Simulation summary

r2SCAN predicts that Tl4PbSe3 (I4/mcm) has a magnetization M of 0.00 μB per atom.
r2SCAN predicts that TlTa(BO3)2 (R-3c) has a magnetization M of 0.00 μB per atom.
r2SCAN gives monoclinic InIrS (P2_1/c, #14) a magnetization M of 0.00 μB per atom.
r2SCAN gives tetragonal PaRuSbAs (P4/nmm, #129) a magnetization M of 0.00 μB per atom.
PBE predicts that tetragonal NaBeAs (P4/nmm, #129) has a magnetization M of 0.00 μB per atom.
r2SCAN predicts that CaFe6P4 (Amm2) has a magnetization M of 0.53 μB per atom.
r²SCAN+U gives orthorhombic SrCo3O6 (C222_1, #20) a magnetization M of 0.00 μB per atom.
PBE predicts that rhombohedral Ni3Sn2S2 (R-3m, #166) has a magnetization M of 0.00 μB per atom.
r2SCAN predicts that ScRuPdAl (F-43m) has a magnetization M of 0.00 μB per atom.
r²SCAN+U+rVV10 predicts that monoclinic WBrCl2 (C2/c, #15) has a magnetization M of 0.00 μB per atom.
r²SCAN+rVV10 predicts that tetragonal K2TlVSe4 (I-42m, #121) has a magnetization M of 0.00 μB per atom.
r2SCAN predicts that orthorhombic ordered RbIn0.5Al0.5H2 (Pmma, #51) has a magnetization M of 0.00 μB per atom.
r2SCAN predicts that W2IrB2 (Immm) has a magnetization M of 0.00 μB per atom.
r2SCAN predicts that orthorhombic NaGaH2 (Cmcm, #63) has a magnetization M of 0.00 μB per atom.
r²SCAN+U gives Sr2CoCrO5 (Ima2) a magnetization M of 0.56 μB per atom.
r2SCAN gives hexagonal YFe2 (P6_3/mmc, #194) a magnetization M of 1.29 μB per atom. Experimentally, YFe2 (Fd-3m) has a saturation moment per atom of 0.9333 μB.
r2SCAN predicts that orthorhombic SrGe2S5 (Fdd2, #43) has a magnetization M of 0.00 μB per atom.
PBE predicts that hexagonal LuPtIn (P-62m, #189) has a magnetization M of 0.00 μB per atom.
PBE gives hexagonal MnS3 (P6_3/mcm, #193) a magnetization M of 0.00 μB per atom.
r²SCAN+U gives trigonal RaBaFe4O8 (P312, #149) a magnetization M of 0.00 μB per atom.
r2SCAN predicts that orthorhombic CsBa2CrTe4 (C222_1, #20) has a magnetization M of 0.00 μB per atom.
r²SCAN+U gives rhombohedral Zn2FeRuO6 (R3, #146) a magnetization M of 0.20 μB per atom.
r²SCAN+rVV10 gives monoclinic RbAgF5 (P2_1, #4) a magnetization M of 0.00 μB per atom.
r²SCAN+rVV10 gives rhombohedral KBiTi2O6 (R3, #146) a magnetization M of 0.00 μB per atom.
r2SCAN gives rhombohedral Zr2Cu3Be14 (R-3m, #166) a magnetization M of 0.00 μB per atom.
r²SCAN+rVV10 gives cubic Tl2TiCl6 (Fm-3m, #225) a magnetization M of 0.00 μB per atom.
r²SCAN+rVV10 predicts that rhombohedral CsRb2Au3Bi2 (R3m, #160) has a magnetization M of 0.00 μB per atom.
r²SCAN+D4 gives Sb2O3 (R3m) a magnetization M of 0.00 μB per atom.
r²SCAN+D3 gives beta-ZrI2 a magnetization M of 0.00 μB per atom.
r²SCAN+U predicts that rhombohedral HfVF6 (R-3, #148) has a magnetization M of 0.00 μB per atom.
r2SCAN gives orthorhombic V3O5 (Cmcm, #63) a magnetization M of 0.62 μB per atom.
PBE predicts that tetragonal Ta5B3 (I4/mcm, #140) has a magnetization M of 0.00 μB per atom.